{"compound": "Mg3PN", "space_group": "Pnma", "method": "DFT-r2SCAN", "cell volume per atom [Å³ per atom]": 14.4}
{"compound": "Ra4TiO6", "space_group": "C2/m", "method": "DFT-r2SCAN", "cell volume per atom [Å³ per atom]": 19.1}
{"compound": "La2PtAuBi2", "space_group": "P-3m1", "method": "r2SCAN+D4", "cell volume per atom [Å³ per atom]": 27.3}
{"compound": "Cu2Sc2O5", "space_group": "Pna2_1", "method": "DFT-r2SCAN", "cell volume per atom [Å³ per atom]": 11.2, "observed": "volume 11.26 Å³/atom (diffraction)"}
{"compound": "NaCd2GaTe4", "space_group": "Pmn21", "method": "DFT-r2SCAN", "cell volume per atom [Å³ per atom]": 35.0}
{"compound": "W3NiB3", "space_group": "Cmcm", "method": "DFT-r2SCAN", "cell volume per atom [Å³ per atom]": 10.3}
{"compound": "Ba3Ag4Bi4", "space_group": "Immm", "method": "r2SCAN+rVV10", "cell volume per atom [Å³ per atom]": 29.7}
{"compound": "Cs4MgGa2As4", "space_group": "I222", "method": "HSE06+D3", "cell volume per atom [Å³ per atom]": 29.8}
{"compound": "CaHfSiO5", "space_group": "C2/c", "method": "DFT-r2SCAN", "cell volume per atom [Å³ per atom]": 12.7}
{"compound": "KLaS2", "space_group": "R-3m", "method": "r2SCAN+rVV10", "cell volume per atom [Å³ per atom]": 28.7, "observed": "volume 28.79 Å³/atom (300 K, diffraction)"}
{"compound": "Ta8InTe", "space_group": "P4/nmm", "method": "r2SCAN+rVV10", "cell volume per atom [Å³ per atom]": 19.3}
{"compound": "MoSb2O8", "space_group": "P-1", "method": "DFT-r2SCAN", "cell volume per atom [Å³ per atom]": 11.8}
{"compound": "Co3NiAl2Si4", "space_group": "P3m1", "method": "DFT-r2SCAN", "cell volume per atom [Å³ per atom]": 12.1}
{"compound": "Li3YPt2In2", "space_group": "R3m", "method": "DFT-PBEsol", "cell volume per atom [Å³ per atom]": 17.5}
{"compound": "SrCu2GeSe4", "space_group": "P3_121", "method": "r2SCAN+rVV10", "cell volume per atom [Å³ per atom]": 23.7}
{"compound": "ZnGeTe2", "space_group": "P3m1", "method": "r2SCAN+rVV10", "cell volume per atom [Å³ per atom]": 27.8}
{"compound": "BaB2O4 (BBO)", "space_group": "R-3", "method": "DFT-r2SCAN", "cell volume per atom [Å³ per atom]": 14.3, "observed": "BaB2O4 (R3c): volume 13.84 Å³/atom (123 K, diffraction)"}
{"compound": "CsIr(SO4)2", "space_group": "C2/m", "method": "DFT-HSE06", "cell volume per atom [Å³ per atom]": 15.2}
{"compound": "V6CrHg2", "space_group": "I4/mmm", "method": "DFT-r2SCAN", "cell volume per atom [Å³ per atom]": 15.2}
{"compound": "Y2Mg2Si2Te", "space_group": "P6_3/mmc", "method": "r2SCAN+rVV10", "cell volume per atom [Å³ per atom]": 24.8}
{"compound": "CsGe8Nb32Te32", "space_group": "P4/m", "method": "r2SCAN+rVV10", "cell volume per atom [Å³ per atom]": 29.2}
{"compound": "CsTh2Te3", "space_group": "P-3m1", "method": "DFT-PBEsol", "cell volume per atom [Å³ per atom]": 36.2}
{"compound": "bixbyite-type alumina", "method": "DFT-PBEsol", "cell volume per atom [Å³ per atom]": 8.8, "observed": "Al2O3 (R-3c): volume 8.47 Å³/atom (diffraction)"}
{"compound": "Zr15WO9N16", "space_group": "R3", "method": "DFT-r2SCAN", "cell volume per atom [Å³ per atom]": 12.7}
{"compound": "Rb2Ba3GaTa3O13", "space_group": "Cmcm", "method": "r2SCAN+rVV10", "cell volume per atom [Å³ per atom]": 14.2}
{"compound": "Ge5TeSe4", "space_group": "Cm", "method": "DFT-r2SCAN", "cell volume per atom [Å³ per atom]": 24.8}
{"compound": "KBaNiUO6", "space_group": "P4/nmm", "method": "r2SCAN+U", "cell volume per atom [Å³ per atom]": 13.8}
{"compound": "Re5RuAl7", "space_group": "P4/nmm", "method": "DFT-PBEsol", "cell volume per atom [Å³ per atom]": 13.9}
{"compound": "LiSrAs", "space_group": "P6_3/mmc", "method": "r2SCAN+rVV10", "cell volume per atom [Å³ per atom]": 23.5, "observed": "LiSrAs (Pnma): volume 23.13 Å³/atom (295 K, diffraction)"}
{"compound": "GdHg7Zn8PSe8S7", "space_group": "Cm", "method": "r2SCAN+rVV10", "cell volume per atom [Å³ per atom]": 23.6}
{"compound": "HfZr2Al12C12", "space_group": "P-3m1", "method": "DFT-r2SCAN", "cell volume per atom [Å³ per atom]": 11.8}
{"compound": "BeTeO4", "space_group": "I-4", "system": "no spin", "method": "DFT-r2SCAN", "cell volume per atom [Å³ per atom]": 14.8}